Simulation summary

| compound | space group | system | theory | remark | result | measured |
|---|---|---|---|---|---|---|
| PbMgSe₂ | Pmmn, no. 59 | - | rev-vdW-DF2 | - | density 5.582 g/cm³; mean distance to the nearest neighbour 2.703 Å; lattice constant a 4.340 Å; lattice constant b 4.511 Å; lattice constant c 11.84 Å; mean distance from the Mg site to its 4 nearest neighbours 2.599 Å | - |
| Mg₂CoAs₂O₈ | P-1, no. 2 | - | r²SCAN | doubtful | hole mass (harmonic mean over directions) 9.060 m_e | - |
| bcc Ar | Im-3m, no. 229 | pressurized to 4 GPa | r2SCAN+D3(BJ) | - | calculated smallest direct gap 10.15 eV | Ar (Fm-3m) at ambient pressure: band gap 14.2 eV (exciton series limit in absorption and reflection) |
| LiBa₂O₆Br | Fm-3m, no. 225 | - | PBEsol | - | calculated smallest direct gap 0.577 eV | - |